Simulation summary

compound	symmetry	case	functional	remark	result	measured
trigonal LiBTe<sub>2</sub>	P3m1	-	LDA	-	theoretical energy band gap 0.00 eV	-
hexagonal diamond (carbon)	-	-	GW (G₀W₀@PBE)	-	theoretical energy band gap 4.46 eV	C (diamond, Fd-3m): band gap 5.45 eV
Ga4PAs3	R3m	on the lattice of In4PAs3	r2SCAN	-	theoretical energy band gap 0.00 eV	Ga4PAs3 (alloy, F-43m): band gap 1.72 eV (film, photoluminescence)
WS2	-	sheet, +4.8% biaxial strain in its plane	HSE06	-	ionization potential 5.85 eV	-
tetragonal ordered NaTa<sub>0.5</sub>Nb<sub>0.5</sub>O<sub>3</sub>	P4/mmm	-	LDA	-	theoretical minimum direct energy gap 1.903 eV	-
NaMnSn3O8	Cm	-	r2SCAN	-	net magnetization 0.31 μB per atom	-
open-framework Si (Si24)	Cmcm	-	PET-MAD-S 1.6 (machine-learned potential)	-	G<sub>Hill</sub> 48.93 GPa; isotropic Young's modulus in the Voigt–Reuss–Hill (VRH) scheme 121.5 GPa; Poisson's ratio (Hill) 0.241; calculated Vickers hardness (empirical relation) 7.388 GPa; polycrystalline longitudinal sound velocity 8.189 km/s; isotropic aggregate V<sub>S</sub> 4.783 km/s	Si (Fd-3m): shear modulus 66.6 GPa (isotropic aggregate from single-crystal elastic data), Young's modulus 160 GPa (298 K), transverse speed of sound 5.84 km/s; Si (cubic, Fd-3m): Knoop hardness 1150 kgf/mm² (298 K), longitudinal speed of sound 9 km/s; Si (diamond cubic, Fd-3m): Poisson's ratio 0.28 (300 K, (100) orientation)
TiSnSe<sub>4</sub>	-	atomically thin sheet	PET-OMAD-S (machine-learned potential)	-	E<sub>f</sub> -0.67 eV atom⁻¹	-
triclinic ordered CdSn<sub>0.25</sub>Ge<sub>0.25</sub>Si<sub>0.5</sub>N<sub>2</sub>	P1	-	PET-OMAD-S (machine-learned potential)	-	average volume per atom 13.0 Å3/atom	-
monoclinic AuCu<sub>3</sub>Sn<sub>4</sub>	C2/m	biaxially strained by -0.75% in the (001) plane	PET-MAD-S 1.6 (machine-learned potential)	-	E(ε) − E(0) 0.874 meV atom⁻¹; average of the two in-plane principal stresses (tension taken as positive) -0.985 GPa	-
Ag9InSb2	P-6m2	-	optB88-vdW	-	electronic density of states near the Fermi level (within about 0.4 eV) 0.324 states/eV per atom	-
orthorhombic TaMnB<sub>2</sub>	Amm2	-	PBEsol	-	net magnetization 0.41 μB per atom	-
tetragonal Ti<sub>2</sub>CN	P4/mmm	[100] axis strained uniaxially by +2%	PBE	-	DOS at the Fermi level 0.325 states/eV per atom; mean Fermi velocity ⟨v<sub>F</sub>⟩ 5.876 10⁵ m/s; E(ε) − E(0) 5.603 meV atom⁻¹; uniaxial stress (tension positive) 8.848 GPa	-
rhombohedral ordered In<sub>0.2</sub>Al<sub>0.8</sub>N	R-3m	-	SevenNet-l3i5 (machine-learned potential)	-	E<sub>f</sub> -0.85 eV atom⁻¹	-
tetragonal Zr<sub>2</sub>Al	I4/mcm	-	EAM (force field)	doubtful: it relaxed to a cell whose proportions differ from the given one's by over 8%	average volume per atom 21.4 Å3/atom	-
cubic Ti<sub>3</sub>Ge	Pm-3n	-	PET-OMat-S (machine-learned potential)	-	E<sub>f</sub> -0.41 eV atom⁻¹	-
monoclinic ordered Li<sub>2</sub>Ge<sub>0.5</sub>Si<sub>0.5</sub>Se<sub>3</sub>	Cm	-	PBE	-	electron band mass 0.68 m_0	-
monoclinic ordered Rb<sub>0.5</sub>K<sub>0.5</sub>H<sub>2</sub>N	Pm	[100] axis strained uniaxially by -1.5%	LDA	-	hole effective mass (harmonic mean over directions) 1.386 m_0; E(ε) − E(0) 0.339 meV atom⁻¹; uniaxial stress (tension positive) -0.450 GPa	-
rhombohedral ordered AlAs<sub>0.5</sub>P<sub>0.5</sub>	R3m	biaxially strained by +0.5% in the (11-20) plane	GFN1-xTB (tight binding)	-	E(ε) − E(0) 0.448 meV atom⁻¹; average of the two in-plane principal stresses (tension taken as positive) 0.657 GPa	-
monoclinic ordered Sc<sub>0.5</sub>In<sub>0.5</sub>N	C2/m	-	WC	-	theoretical energy band gap 1.12 eV	-
La2ZnTiO6	R-3	-3% biaxial strain in the (0001) plane	LDA	-	theoretical energy band gap 2.96 eV	unstrained La2ZnTiO6 (P21/c): band gap 3.9 eV (powder, diffuse reflectance)
Te2GeO6	P21/c	-	CHGNet 0.3.0 (machine-learned potential)	-	average volume per atom 15.7 Å3/atom	volume 14.81 Å³/atom (293 K, diffraction)
DyBi2O4F	P4/mmm	-	PBE	-	E<sub>f</sub> -2.11 eV atom⁻¹	-
hexagonal MoReSe<sub>4</sub>	P-6m2	P = 6 GPa	rev-vdW-DF2	-	electronic density of states near the Fermi level (within about 0.2 eV) 0.528 states/eV per atom	-